Crystal & Space group & Case & experiment & Functional & Remark & Result \\
\hline
zinc-blende ZnS & F-43m & at 3 GPa & ZnS (F-43m) at ambient pressure: C11 104.6 GPa (single crystal, 300 K); ZnS (cubic, F-43m) at ambient pressure: C12 65.3 GPa (293 K); ZnS (sphalerite, F-43m) at ambient pressure: shear modulus 31.5 GPa (298 K); ZnS (zinc blende, F-43m) at ambient pressure: Young's modulus 74.5 GPa; ZnS (zincblende, F-43m) at ambient pressure: hole mass 0.59 m_e (300 K) & GGA-PBEsol & - & directionally averaged hole effective mass (harmonic mean) 0.358 m₀; shear modulus (VRH average) 34.04 GPa; VRH-averaged elastic modulus E 91.03 GPa; c$_{11}$ 119.9 GPa; c$_{12}$ 79.82 GPa \\
YGaN2 & P3m1 & - & - & GLLB-SC & doubtful & directionally averaged hole effective mass (harmonic mean) 1.667 m₀ \\
rutile SnO2 & P42/mnm & - & - & PW91 & - & directionally averaged hole effective mass (harmonic mean) 1.432 m₀ \\
MgZnO$_2$ & P4/mmm, tetragonal & +3% [001]/[100] shear strain & - & GGA-PBEsol & doubtful & directionally averaged hole effective mass (harmonic mean) 0.742 m₀ \\
Pb$_2$CdS$_3$ & P-3m1, trigonal & - & - & GGA-PBEsol & - & directionally averaged hole effective mass (harmonic mean) 0.435 m₀; shear modulus (VRH average) 26.50 GPa; VRH-averaged elastic modulus E 70.30 GPa; c$_{11}$ 98.96 GPa; c$_{12}$ 51.32 GPa \\
sodium indate (NaInO$_2$) & R-3m, rhombohedral & uniaxial ε_[0001] = -2.25%, ε$_⊥$ = 0 & - & PBE+D3(BJ) & doubtful & directionally averaged hole effective mass (harmonic mean) 1.481 m₀ \\
LiMgAs & F-43m & - & - & LDA+SOC & - & directionally averaged hole effective mass (harmonic mean) 0.272 m₀ \\
zincblende aluminium phosphide & F-43m, cubic & uniaxially strained by -2% along [001] & - & GGA-PBE & - & directionally averaged hole effective mass (harmonic mean) 0.344 m₀; strain energy E$_s$ 2.212 meV per atom; axial stress under uniaxial loading (tensile positive) -1.622 GPa \\
anatase titania & - & under biaxial strain of -1% in the (001) plane & unstrained TiO2 (anatase, I41/amd): hole mass 0.8 m_e & GGA-PBE & - & directionally averaged hole effective mass (harmonic mean) 1.534 m₀; strain energy E$_s$ 2.012 meV per atom; average in-plane normal stress (+ tensile, − compressive) -2.589 GPa \\
defect chalcopyrite cadmium gallium sulfide & - & at 3 GPa & CdGa2S4 (I-4) at ambient pressure: hole mass 0.59 m_e (single crystal, 10 K, analysis of measured exciton spectra) & TASK & - & directionally averaged hole effective mass (harmonic mean) 0.498 m₀ \\
rocksalt barium sulphide & - & under biaxial strain of -0.75% in the (111) plane & - & r²SCAN & - & directionally averaged hole effective mass (harmonic mean) 0.620 m₀; strain energy E$_s$ 0.956 meV per atom; average in-plane normal stress (+ tensile, − compressive) -0.548 GPa \\
AlScIn$_2$N$_4$ & I-4m2, tetragonal & - & - & GGA-PBEsol & - & directionally averaged hole effective mass (harmonic mean) 0.795 m₀ \\